Simulation summary

crystal & space group & system & theory & result & experimental value \\
\hline
Sc5Al2N7 & C2/m & -0.5% biaxial strain in the (001) plane & PET-OMat-S (machine-learned potential) & strain energy E$_s$ 0.766 meV per atom; ⟨σ$_∥$⟩ (tension positive) -2.287 GPa & - \\
MnLaSi$_2$ & Cmcm & -2% (100) biaxial strain & SCAN & net magnetization 0.49 μB/atom & MnLaSi2 (Cmcm): net moment = 0.45 μB/atom (extrapolated to infinite field, at 4.2 K, by magnetic measurements, on a polycrystal) \\
Al$_3$Cu$_3$AgPt$_5$ & P2/m & - & PBEsol & E$_{form}$ -0.61 eV per atom & - \\
SbFeO$_3$ & R3c & +1% (0001) biaxial strain & LDA+U & net magnetization 0.00 μB/atom & - \\